First-principles data

Formula  Symmetry  Case  measured  Method  Remark  Theoretical electronic band gap [eV]
InAg2  Cmcm, orthorhombic  biaxially strained by +1.5% in the (001) plane  -  v2-sregTM  -  0.0
Hg2Cd3Se5  R3m, rhombohedral  +1% (10-10) biaxial strain, out-of-plane dimension fixed  -  DFT (PBEsol)  -  0.0
Ge3Si5  R3m  -  -  mBJ  -  1.0
Hg4Mg3S5Se2  R3m, rhombohedral  -  -  PBEsol+D3  -  0.5
WNb3C2N2  Pmm2, orthorhombic  -  -  HSE12+SOC  -  0.0
Pt2Sn2S4Te3Se  Cm, monoclinic  -  -  r2SCAN+rVV10  -  0.4
SnCsSb  P3m1, trigonal  -  -  r2SCAN+rVV10  -  0.4
SrBa2SeO6  Fm-3m, cubic  -  -  DD-r2SCANH  -  5.8
Al2Ga2InP5  I-4m2, tetragonal  lattice parameters set to InGa2Al2As5 values  -  M08-SO  -  3.6
MoAs2  C2/m, monoclinic  at 20 GPa  MoAs2 (C2/m) at ambient pressure: band gap 0 eV (a metal, no gap)  HSE06 hybrid DFT  -  0.0
Sb4S3SeTe2  R3m, rhombohedral  strained +5.4% in shear between [11-20] and [1-100]  -  rVV10  -  0.1
TaYO4  I4_1/amd, tetragonal  -  TaYO4 (phase not stated): optical gap 5.1 eV (undoped, absorption and luminescence spectra)  HSE06 hybrid DFT  -  6.0
Al3ScZn2O8  R-3m, rhombohedral  lattice parameters set to Zn2ScGa3O8 values  -  r2SCAN+D3(BJ)-ATM  -  4.0
BaSr2Ga3Sn3H3  R3  on the lattice of BaSr2In3Sn3H3  -  rSCAN  doubtful: the gap is so narrow that the bands may be crossed or inverted  0.1
rhombohedral LaAlO3  R-3c  -  band gap 5.6 eV (single crystal, optical measurement)  r2SCAN+D3(BJ)-ATM  -  4.4
Cu2MgGeTe4  I-42m, tetragonal  -  -  DFT-LDA  doubtful: the gap is so narrow that the bands may be crossed or inverted  0.1
CuScCl4  I-4  on the lattice of CuInCl4  -  DSH  -  6.5
orthorhombic ZnSiN2  Pna2_1, orthorhombic  biaxially strained by -1% in the (001) plane  -  HSE06 hybrid DFT  -  5.1
PtPd2Fe  Fmmm, orthorhombic  -  -  PBEsol+SOC  -  0.0
AuCuBa4  P2/m, monoclinic  -  -  HSE06 hybrid DFT  -  0.0
HgO2  Pa-3  -  -  DFT-LDA  -  0.0
Al4GaN5  I4/m, tetragonal  uniaxial [001] strain of +1%  -  WC  -  3.2
Zn2HgMg2Se5  I-4m2, tetragonal  -  -  HISS+SOC  -  2.1
ScOF  Pnma, orthorhombic  -  -  B1WC  -  6.7
Cu3AsS4  P-43m, cubic  biaxially strained by +3% in the (111) plane  unstrained Cu3AsS4 (Pmn21): band gap 1.24 eV  HSE06 hybrid DFT  doubtful  0.3
CaBa3  I4/mmm, tetragonal  lattice parameters set to Ba3Sr values  -  HSE03  -  0.0
LaCuO2  R-3m, rhombohedral  -  -  DFT (PBEsol)  -  1.2
WVNbTi  F-43m, cubic  -  -  HSE06 hybrid DFT  -  0.0
C40 CrSi2  -  uniaxial [11-20] strain of +1.5%  unstrained CrSi2 (P6222): band gap 0.3 eV (approximate value)  DD-r2SCANH  -  0.8
trirutile Bi2MgO6  -  biaxially strained by -1% in the (001) plane  unstrained Bi2MgO6 (trirutile, P42/mnm): band gap 1.61 eV  HSE06 hybrid DFT  -  1.2
Sr2SbCl  R-3m, rhombohedral  lattice parameters set to Sr2AsCl values  -  HSE12  -  1.3
Bi3Pb2Zn2As  C2, monoclinic  -  -  LAK  -  0.0